Compound  Symmetry  System  Theory  Remark  Result  experiment
Pr5Fe2Ga3  Cmcm  -  DFT (PBE)  -  formation energy -0.3 eV per atom  -
W3Mo5N8  Cm  -2% biaxial strain in the (001) plane  DFT (PBEsol)  -  density of states within about 0.4 eV of the Fermi level 0.412 states/eV per atom; energy relative to the unstrained cell 17.36 meV/atom; mean in-plane stress, positive in tension -14.46 GPa  -
cubic SrZrPt4  F-43m  biaxial ε∥ = +0.75%, (110) plane  PET-MAD-S 1.6 (machine-learned potential)  -  volume 19 Å³ per atom  -
trigonal YAl2N3  P-3m1  -  DFT (PBE)  -  bulk modulus 200 GPa  -
β-nickel diarsenide  -  biaxial ε∥ = -0.8%, (001) plane  DFT (r2SCAN)  -  volume 16 Å³ per atom  unstrained NiAs2 (Pnnm): volume = 16.29 Å³/atom (diffraction)
InGaAl4N6  Cm  -  DFT (PBE)  -  formation energy -1.0 eV per atom  -
tetragonal Sr2CdAlBi4  I-4m2  fixed Sr2CdInBi4 cell  DFT (PBE)  -  calculated band gap 0.0 eV  -
monoclinic BiSc2GaN4  C2/m  -  DFT (PBE)  -  hole mass (harmonic mean over directions) 0.499 m_e  -
monoclinic TaPt3S6Se2  P2/m  biaxial ε∥ = +1%, (100) plane  PBE+D3(BJ)  -  energy relative to the unstrained cell 1.573 meV/atom; mean in-plane stress, positive in tension 1.469 GPa  -
zinc-blende aluminum monophosphide  F-43m  biaxial ε∥ = +0.8%, (110) plane  DFT (PBE)  -  hole mass (harmonic mean over directions) 0.345 m_e; energy relative to the unstrained cell 1.376 meV/atom; mean in-plane stress, positive in tension 1.367 GPa  -
zinc-blende stannous sulfide  -  -  rVV10  -  density 3.610 g/cm³; mean distance to the nearest neighbour 2.824 Å; lattice constant a 6.522 Å; shortest distance from Sn to another atom 2.824 Å  SnS (orthorhombic, Pnma): density = 5.08 g/cm³
orthorhombic Sn2GeSiO8  Cmmm  uniaxial [001] strain of -1.2%  WC  -  calculated smallest direct gap 1.434 eV  -
hexagonal NbMoN2  P-6m2  -  MACE-MPA-0 (machine-learned potential)  -  lowest optical phonon at the zone centre (negative if imaginary) 86.89 cm⁻¹  -
cubic Zr3Mg  Pm-3m  -  DFT (r2SCAN)  -  density of states within about 0.2 eV of the Fermi level 1.064 states/eV per atom; mean Fermi velocity 2.123 10⁵ m/s  -
orthorhombic GeSi3O8  Immm  +6.75% [010]/[100] shear strain  PBE0@PBE  -  calculated smallest direct gap 6.620 eV  -
tetragonal lutetium nickel borocarbide (LuNi2B2C)  I4/mmm  -  DFT (PBE)  -  formation energy -0.5 eV per atom  -
hexagonal elemental thallium (Tl)  P63/mmc  -  PW91  doubtful: the k-mesh, or the interpolation on it, may be too coarse  volume 31 Å³ per atom  volume = 28.57 Å³/atom (297 K, diffraction)
fluorite-type silicon(IV) oxide  Fm-3m  -  DFT (PBE)  -  calculated smallest direct gap 2.030 eV  SiO2 (P42/mnm): optical gap = 8.75 eV (single crystal, 290 K, optical absorption threshold)
tetragonal CuAlGeSe4  I-4  under biaxial strain of +2% in the (100) plane, other dimensions fixed  DFT (PBEsol)  -  calculated smallest direct gap 0.846 eV  -
LiAgCl2  P4/mmm  -  hybrid DFT (HSE06)  -  calculated smallest direct gap 5.352 eV  -
Cu2Ga2SSe3  C2  -  DFT (LDA)  doubtful: the gap is so narrow that the bands may be inverted  mean electron effective mass 0.05 electron masses  -
monoclinic Cd2WMoO8  P2  -  DFT (PBE)  -  shear modulus (Hill average) 22.81 GPa; Young's modulus (Hill average) 63.85 GPa; Poisson's ratio (Hill average) 0.400; longitudinal speed of sound in a polycrystal 4.505 km/s; transverse speed of sound in a polycrystal 1.843 km/s  -
alpha-cobalt metal  P63/mmc  biaxial ε∥ = +2%, (0001) plane  MACE-MPA-0 (machine-learned potential)  -  volume 11 Å³ per atom  unstrained Co (P63/mmc): volume = 11.08 Å³/atom (diffraction)
monoclinic CdHgS2  Cm  uniaxial [100] strain of -1%  Stillinger-Weber (force field)  -  energy relative to the unstrained cell 0.692 meV/atom; uniaxial stress, positive in tension -0.887 GPa  -